Calculated properties

Calculations on AgCu2Ge (space group Pm, no. 6) with TPSS yield a density of states within about 0.2 eV of the Fermi level of 0.271 states/eV per atom.

With DFT (LDA), we obtain for a sheet of molybdenum ditelluride (+0.5% biaxial strain in its plane) an electron affinity of 3.98 eV.

With DFT-PBEsol, we obtain for SnZnSeTe (space group P3m1, no. 156) a volume of 32.2 Å³/atom.

With rVV10, we obtain for ordered Sn0.5Ge0.5Se0.5Te0.5 (space group R3m, no. 160) (remark: doubtful) a hole mass (harmonic mean over directions) of 0.217 m_e.

With r2SCAN+rVV10, we obtain for 2H-tungsten disulfide (-1.5% biaxial strain in the (0001) plane) a hole mass (harmonic mean over directions) of 0.720 m_e, an energy relative to the unstrained cell of 8.159 meV/atom and a mean in-plane stress, positive in tension of -4.923 GPa. Measurements on WS2 (single layer, P63/mmc) find a hole mass of 0.39 m_e (monolayer, film, 300 K, parabolic fit of ARPES bands).

Calculations on ordered Hg0.5Cd0.5Se0.5Te0.5 (space group R3m, no. 160) (on the lattice of HgZnSeTe) with DFT-PBE yield a lowest optical phonon at the zone centre (negative if imaginary) of 11.21 cm⁻¹.

Calculations on ordered In0.75Ga0.25Se (space group P3m1, no. 156) (+1% uniaxial strain along [0001]) with r2SCAN+D3(BJ) yield a theoretical band gap of 0.81 eV.

Calculations on 3R-copper aluminum oxide (+1.2% biaxial strain in the (0001) plane) with DFT-PBE yield a strain normal to the (0001) plane of -0.377 %.

Calculations on ordered AgScTe0.5Se1.5 (space group Fmm2, no. 42) with DFT-PBEsol yield a bulk modulus of 52 GPa.

Calculations on ordered Ga0.4Al0.6As (space group I-4m2, no. 119) (+0.8% biaxial strain in the (001) plane) with DFT-PBE (remark: doubtful) yield a static permittivity of 13.8.

With PBE+D3(BJ), we obtain for InGa3Se3S (space group P3m1) (+0.75% biaxial strain in the (0001) plane) a strain normal to the (0001) plane of -0.478 %.

With DFT (LDA), we obtain for CdPbO2 (space group P4mm, no. 99) (remark: doubtful) a hole mass (harmonic mean over directions) of 0.660 m_e.

With PW91, we obtain for Fe3CoPt3Ni5 (space group Pmm2, no. 25) a density of states within about 0.4 eV of the Fermi level of 0.856 states/eV per atom, a spin polarisation near the Fermi level of -47.96 % and a largest spin moment on one atom of 2.960 μB.

With PET-OMat-S (machine-learned potential), we obtain for Sn2Cu (space group Fm-3m, no. 225) a lowest optical phonon at the zone centre (negative if imaginary) of 99.33 cm⁻¹.

With PBE+D3(BJ), we obtain for ordered AlSe0.5S0.5 (space group P-6m2, no. 187) a theoretical smallest direct gap of 2.329 eV.

With DFT (LDA), we obtain for ZrSi2O6 (space group C222) (at 2 GPa) a mean electron mass of 0.58 m_e.

Calculations on cadmium sulfide (space group P3m1, no. 156) (+3% biaxial strain in the (0001) plane) with DFT-PBEsol yield a volume of 25.6 Å³/atom. Measurements on unstrained CdS (F-43m) find a volume of 24.81 Å³/atom (diffraction).

With DFT-PBE, we obtain for ordered InSb0.5P0.5 (space group P-4m2, no. 115) (on the lattice of In2AsP) (remark: without LO-TO splitting) a top optical phonon of 309 cm-1.

With r2SCAN+D3(BJ), we obtain for diphosphorus trisulfide (space group C2/m, no. 12) (remark: doubtful: the gap is so narrow that the bands may be crossed or inverted) a theoretical smallest direct gap of 0.656 eV.

With DFT-r2SCAN, we obtain for B2 ruthenium aluminide a density of states within about 0.2 eV of the Fermi level of 0.747 states/eV per atom and a mean Fermi velocity of 5.859 10⁵ m/s.

With DFT-r2SCAN, we obtain for Ag3CuCl4 (space group R-3m, no. 166) a theoretical smallest direct gap of 0.405 eV.

With DFT-PBE, we obtain for ScGaZnO4 (space group R3m) a mean electron mass of 0.33 m_e.

Calculations on Zr4ZnGeC2 (space group P-6m2, no. 187) with DFT-PBE yield a volume of 16.9 Å³/atom.

With DFT-PBEsol, we obtain for GeSi4C5 (space group R3m) (at 10 GPa) a change in volume of -5.177 %.